Zn4SeS2Te (I-4, no. 82), biaxially strained by -1% in the (100) plane
functional: DFT-r2SCAN
calculated lowest direct band-gap energy E_dir: 2.018 eV

ZrTiO4 (C2), +1.5% biaxial strain in the (001) plane
functional: DFT-HSE06
calculated lowest direct band-gap energy E_dir: 4.760 eV
experiment: unstrained ZrTiO4 (alloy, Pbcn): band gap = 3.65 eV (diffuse reflectance at room temperature)

PbTi2SnO6 (Amm2, no. 38), biaxially strained by +2.4% in the (001) plane
functional: mBEEF
remark: doubtful: it relaxed to a cell whose proportions differ from the given one's by over 8%
calculated lowest direct band-gap energy E_dir: 1.758 eV

chalcopyrite BeSiN2 (I-42d), +2% biaxial strain in the (110) plane, other dimensions held
functional: DFT (LDA)
calculated lowest direct band-gap energy E_dir: 3.503 eV

GaAlSb2 (R3m, no. 160)
functional: DFT-r2SCAN
calculated lowest direct band-gap energy E_dir: 0.630 eV

GeSi3O8 (P2/m, no. 10)
functional: DD-PBE0
calculated lowest direct band-gap energy E_dir: 7.129 eV

Hg3ZnSTe3 (R3m), -1.2% biaxial strain in the (11-20) plane
functional: HISS
calculated lowest direct band-gap energy E_dir: 0.817 eV
E(ε) − E(0): 2.334 meV/atom
avg. in-plane stress (+ = tension): -1.009 GPa

Ga2AlP2As (I-4m2, no. 119)
functional: RS-DDH
calculated lowest direct band-gap energy E_dir: 2.085 eV

HfSn2GeO8 (Cmm2, no. 35)
functional: DFT-HSE06
calculated lowest direct band-gap energy E_dir: 3.672 eV

Cs2SiS3 (C2/m), -2.25% uniaxial strain along [010]
functional: AM05
calculated lowest direct band-gap energy E_dir: 2.928 eV

Al6PAs5 (P-4m2, no. 115)
functional: GW (G0W0@r2SCAN)
calculated lowest direct band-gap energy E_dir: 2.238 eV

hexagonal Ga2S3 (P61), -1% biaxial strain in the (0001) plane
functional: DD-r2SCANH
calculated lowest direct band-gap energy E_dir: 3.508 eV
experiment: unstrained Ga2S3 (Cc): band gap = 2.8 eV